Computed values

[DFT-PBEsol] orthorhombic VTi3Si2 (space group Cmmm, No. 65): volume = 14 Å³ per atom
[rev-vdW-DF2] cubic ordered Cd0.75Hg0.25S (space group P-43m, No. 215): volume = 26 Å³ per atom
[DFT-PBEsol] monoclinic TaHfTiGe6 (space group P2, No. 3): volume = 16 Å³ per atom
[vdW-DF2] anticotunnite Li2O, under biaxial strain of -2.4% in the (001) plane: volume = 8 Å³ per atom; vs measured: unstrained Li2O (Fm-3m): volume 8.23 Å³/atom (diffraction)
[DFT-r2SCAN] rhombohedral CdPb6STe6 (space group R3m, No. 160), under biaxial strain of +0.75% in the (0001) plane: volume = 33 Å³ per atom
[DFT-r2SCAN] hexagonal KGeAs (space group P6_3mc, No. 186): volume = 27 Å³ per atom
[DFT-HSE06] HfRhPt (space group P63/mmc): volume = 16 Å³ per atom
[SevenNet-l3i5 (machine-learned potential)] tetragonal BiRh2Mn2Sb (space group P-4m2, No. 115): volume = 20 Å³ per atom
[vdW-DF-C09] cubic MnCrNb2 (space group Fm-3m, No. 225): volume = 14 Å³ per atom
[PET-MAD-S 1.6 (machine-learned potential)] Mg3CdS4 (space group P-43m): volume = 23 Å³ per atom
[EAM (force field)] Ni4Al (space group I4/m): volume = 12 Å³ per atom
[MACE-MPA-0 (machine-learned potential)] cubic CoN (space group F-43m, No. 216), pressurized to 3 GPa: volume = 9 Å³ per atom